r²SCAN predicts that the (100) surface of In(TeO3)F (space group P21/m) has a surface energy of 0.44 J/m².
r2SCANh gives FeIrO₄ (space group Cmmm, No. 65) a magnetic moment of 0.00 μ_B/atom.
r2SCAN+U gives double perovskite Ba₂NiMoO₆ a max. atomic moment of 1.72 Bohr magnetons, a saturation magnetic polarisation Js of 0.00 T and an E(lowest non-FM order) − E(FM) of -14 meV per magnetic atom. Experiment gives it an ordered moment of 2.04 μB (for Ni, neutron powder diffraction).
HSE predicts that PbBi₁₂O₂₀ sillenite has a HSE06 Fermi surface complexity factor for electrons of 1.5, a HSE06 electron effective mass along the lightest direction of 2.58 mₑ, a HSE06 electron effective mass along the heaviest direction of 2.58 mₑ, a minimum vertical separation between the two lowest conduction bands near the CBM (HSE06) of 0.09 eV, an assured n-type complexity factor calculated with the HSE06 hybrid functional of 0.5 and an assured electron density-of-states effective mass (HSE06) of 2.00 mₑ.
r²SCAN gives the (010) surface of ZrCrMn (space group Pm) a surface energy of 1.95 J/m².
r²SCAN gives TlCu₂O₂ (space group Pbcm, No. 57) a magnetic moment of 0.00 μ_B/atom.
DD-r2SCANH with spin-orbit coupling predicts that CdGeO3 ilmenite (space group R-3) has a smallest vertical gap relative to the band gap Eg, both from DD-r2SCANH of 0.15 eV.
HSE gives Ra₂Sb₂O₇ (space group P1̄, No. 2) a theoretical direct band gap of 3.95 eV.
r²SCAN predicts that ordered Mg₀.₅Cd₀.₂₅Zn₀.₂₅O (space group I4̄2m, No. 121) has a mass density of 4.71 g/cm3, a signed distance to the hull of all other phases (positive above) of 99 meV atom⁻¹ and a cohesion energy of 4.28 eV/atom.
r²SCAN predicts that CaPbO₃ (space group P1̄, No. 2) has a mass density of 7.03 g/cm3, a signed distance to the hull of all other phases (positive above) of 55 meV atom⁻¹ and a cohesion energy of 4.59 eV/atom.
r2SCAN+rVV10 predicts that Sc₆Sb₅Se (space group C2/m, No. 12) has a volume per atom of 24.3 A^3/atom.
the study of a defect in HSE06 (in r2SCAN's lattice) predicts that antisite W on the Ca sublattice in Ca₂WO₅ (space group P2₁/c, No. 14) has a donor level below the CBM (HSE06) of 0.79 eV, a HSE06 defect acceptor level above the VBM of 3.60 eV and a HSE06 depth of the defect's deepest level from the nearer band edge of 1.10 eV.